1. La4PtIn3 (Pmm2): HSE volume 31 Å³ per atom
2. Ti5Cr (Cmmm): GGA-PBEsol volume 16 Å³ per atom
3. CdSn2As2 (R-3m): HSE volume 25 Å³ per atom
4. Cu2GaAlTe2Se2 (C2): r²SCAN volume 24 Å³ per atom
5. K₂HgSnSe₄ (I-42m), +1.5% biaxial strain parallel to (001): r²SCAN+rVV10 volume 29 Å³ per atom [experiment: unstrained K2HgSnSe4 (I-42m): volume = 28.27 Å³/atom (diffraction)]
6. rhombohedral LaAlO₃ (R-3c): r²SCAN volume 11 Å³ per atom [experiment: volume = 11.05 Å³/atom (diffraction)]
7. In₅P₂As₃ (Cm), at 3 gigapascals: GGA-PBEsol volume 26 Å³ per atom
8. In5GaAl2O12 (P1), +3% biaxial strain in the (100) plane: PET-OMAD-S (machine-learned potential) volume 12 Å³ per atom
9. Pt₃Al (P-6m2): r²SCAN volume 15 Å³ per atom
10. TaAs (P-62m): r²SCAN+D3(BJ) volume 20 Å³ per atom
11. SnGeSeTe (P4mm), at 3 GPa: HSE12s (remark: doubtful: the cells may differ in a second way, such as a distortion that only some of them made, so their differences needn't come from the stated change) volume 26 Å³ per atom
12. LuInSe₂ (R3m): r²SCAN volume 28 Å³ per atom
13. InGa₅As₃Sb₃ (P3m1), +2.4% biaxial strain parallel to (0001): r²SCAN volume 28 Å³ per atom
14. BaSr₃S₄ (Cmmm): PET-OMAD-S+D3(BJ) (machine-learned potential) volume 27 Å³ per atom
15. CaCuO₂ (P4/mmm), [100] axis strained uniaxially by -2%: HSE volume 12 Å³ per atom
16. Fe8Ga (I4/mmm): r²SCAN volume 12 Å³ per atom